DFT results

| Compound | Space group | System | Theory | Remark | Result | experiment |
|---|---|---|---|---|---|---|
| Y2HfN3 | No. 164 | neutral vacancy on the N sublattice (V_N), N-rich growth conditions | DFT (r2SCAN) | - | energy of formation 4.44 eV | - |
| Ag2CdGeS4 | No. 7 | - | hybrid DFT (HSE06) | - | computed smallest direct gap 2.04 eV; computed Eg (with SOC) 2.03 eV | Ag2CdGeS4 (Pna21): band gap 2.32 eV (UV/vis/NIR diffuse reflectance) |
| Sc4Si2N | No. 55 | - | DFT (r2SCAN) | - | largest atom-resolved magnetic moment 0.11 Bohr magnetons; saturation magnetisation μ_0M_s 0.08 T; Fermi-level spin polarization magnitude 8 %; energy change from FM to the most stable non-FM ordering 4 meV per magnetic atom | - |
| ScCo3P2(11-3) | No. 12 | - | DFT (r2SCAN) | - | energy of adsorption of COOH (r²SCAN meta-GGA) -2.39 eV; energy of adsorption of HCOO (r²SCAN meta-GGA) -2.78 eV; r2SCAN adsorption energy difference (COOH minus HCOO) 0.389 eV | - |
| monoclinic copper germanium sulfide | - | - | derived from HSE06, and from the study of doping limits (r2SCAN, against HSE06's band edges) | - | doping-limit window width 1.19 eV | - |
| MgSiAsP | No. 24 | - | the study of doping limits (r2SCAN, against HSE06's band edges) | - | n-type doping limit below the conduction band minimum -0.19 eV; E_pin(p-type) − E_VBM 0.21 eV | - |
| SrCu2O4(211) | No. 88 | - | DFT (r2SCAN) | - | surface energy γ 1.26 J/m² | - |
| HgCd2Se2S | No. 44 | gap: HSE06, wavelength: 589, thickness: 500 | HSE06 (with r2SCAN's spin-orbit coupling added) | - | computed Eg (with SOC) 1.03 eV; computed band gap indirectness with SOC (E_dir − Eg) 0.00 eV | - |
| Cu8CoMn7O16 | No. 2 | - | r2SCAN+U | - | formation enthalpy -1.43 eV atom⁻¹ | - |
| Lu3Sb5O12 | No. 217 | - | DFT (r2SCAN) | - | K0 77 GPa | - |
| Cu2HfSe3 | No. 12 | - | DD-RSH-CAM with spin-orbit coupling | - | offset of the lowest direct gap above the band gap calculated with DD-RSH-CAM 0.27 eV | - |
| Tb4FeGa6Ge6(111) | No. 229 | - | RPBE | on the Tb4Ga6Ge3 side of (111), next to Ga, Ge and Tb | dissociative adsorption barrier of gas-phase N2 (RPBE) 2.51 eV; DFT-RPBE energy of side-by-side N2 dissociation products 0.77 eV; transition-state energy ETS for dissociative adsorption of N2 with the RPBE functional 2.512 eV | - |